Calculated properties

With DFT (PBEsol), we obtain for cesium strontium bromide in #62 (ε_[010] = -1.5%, uniaxial) an average volume per atom of 39 Å³/atom. Calculations on Mo3W5N8 in C2/m with DFT (PBE) (remark: doubtful: the cells may differ in a second way, such as a distortion that only some of them made, so their differences needn't come from the stated change) yield an average volume per atom of 10 Å³/atom. With DFT (PBEsol), we obtain for ordered Pd2Si0.5Ge0.5 in #187 an average volume per atom of 14 Å³/atom. Calculations on CFTS in #42 (under biaxial strain of +3% in the (100) plane) with PET-OMat-S (machine-learned potential) yield an average volume per atom of 21 Å³/atom. Measurements on unstrained Cu2FeSnS4 (P-42m) find a volume of 19.84 Å³/atom (diffraction). With DFT (PBEsol), we obtain for PtSeTe in P3m1 (-1.2% uniaxial strain along [11-20]) an average volume per atom of 22 Å³/atom. Calculations on NaLaHf2O6 in Amm2 (at 6 GPa) with MACE-MPA-0 (machine-learned potential) yield an average volume per atom of 13 Å³/atom. Calculations on B1 N2 Sc1 in #8 (under biaxial strain of -1% in the (001) plane) with CHGNet 0.3.0 (machine-learned potential) yield an average volume per atom of 10 Å³/atom. Calculations on In3 Ni2 in #164 (under biaxial strain of +1% in the (0001) plane) with DFT (PBE) yield an average volume per atom of 19 Å³/atom. Experiment gives unstrained In3 Ni2 (P-3m1) a volume of 17.65 Å³/atom (diffraction). With SevenNet-0 (machine-learned potential), we obtain for ordered HgS0.5Se0.5 in #156 (under biaxial strain of -3% in the (0001) plane) an average volume per atom of 28 Å³/atom. Calculations on WMo2 in Fmmm with AM05 yield an average volume per atom of 15 Å³/atom. With PET-OMat-S (machine-learned potential), we obtain for Ge5SiN8 in F-43m (+3% uniaxial strain along [111]) an average volume per atom of 10 Å³/atom. Calculations on CaZn2Si2 in P4/nmm with AM05 yield an average volume per atom of 18 Å³/atom. With PBEsol+D3(BJ), we obtain for ordered In0.25Ga0.75Se0.25S0.75 in #156 (ε_[0001] = -1%, uniaxial) an average volume per atom of 22 Å³/atom. Calculations on B6 Ba2 Co1 O12 in #148 with PBE+U yield an average volume per atom of 12 Å³/atom. Experiment gives B6 Ba2 Co1 O12 (R-3) a volume of 11.51 Å³/atom (diffraction). Calculations on Nb2CN in R-3m with PET-OMAD-S (machine-learned potential) yield an average volume per atom of 11 Å³/atom. Calculations on trigonal tellurium in #152 with PBE+D3(BJ) yield an average volume per atom of 32 Å³/atom. In experiments on it, the volume is 33.99 Å³/atom (diffraction). Calculations on Cr1 Sb2 Ti1 in #164 with PW91 (remark: doubtful) yield an average volume per atom of 22 Å³/atom. With DFT (PBE), we obtain for Al3P2As in P3m1 (-1.5% uniaxial strain along [1-100]) an average volume per atom of 22 Å³/atom. With PET-OMat-S+D3(BJ) (machine-learned potential), we obtain for Ga4Al2P3As3 in P3m1 (+0.5% uniaxial strain along [11-20]) an average volume per atom of 22 Å³/atom. Calculations on Co4NiSi10 in Immm (at 8 GPa) with DFT (LDA) yield an average volume per atom of 12 Å³/atom. With DFT (r2SCAN), we obtain for Ba1 O9 Sn3 Sr2 in #123 an average volume per atom of 14 Å³/atom. With DFT (PBEsol), we obtain for ordered NbAs0.5P0.5 in #7 (ε_[001] = -0.75%, uniaxial) an average volume per atom of 16 Å³/atom. Calculations on ErAuAl in F-43m with DFT (r2SCAN) (remark: doubtful) yield an average volume per atom of 23 Å³/atom. Calculations on Li2VSe2 in P-4m2 with DFT (PBE) yield an average volume per atom of 21 Å³/atom. Calculations on Mg1 O8 Ti4 in #166 (under biaxial strain of +1% in the (0001) plane) with DFT (PBEsol) yield an average volume per atom of 11 Å³/atom. Calculations on potassium in #225 with DFT (PBEsol) (remark: doubtful) yield an average volume per atom of 71 Å³/atom. In experiments on K (Im-3m), the volume is 72.23 Å³/atom (78 K, diffraction). With SevenNet-0 (machine-learned potential), we obtain for Ba1 Cu1 Ga1 P2 in #119 (ε_[100] = +1%, uniaxial) an average volume per atom of 21 Å³/atom. With MACE-MPA-0 (machine-learned potential), we obtain for Mn6GaSn in P-6m2 (-0.8% uniaxial strain along [0001]) an average volume per atom of 13 Å³/atom. Calculations on Cd3 Ta1 in #221 with PET-OMat-S (machine-learned potential) yield an average volume per atom of 20 Å³/atom. Calculations on Ge1 O1 Sb2 Si1 in #9 (ε_[001] = +2%, uniaxial) with PET-OMat-S (machine-learned potential) yield an average volume per atom of 26 Å³/atom. Calculations on B1 lithium chloride with DFT (r2SCAN) yield an average volume per atom of 17 Å³/atom. Experimentally, it has a volume of 17.00 Å³/atom (diffraction). Calculations on As3 Bi1 Ga7 N3 in #160 with MACE-MPA-0 (machine-learned potential) yield an average volume per atom of 20 Å³/atom.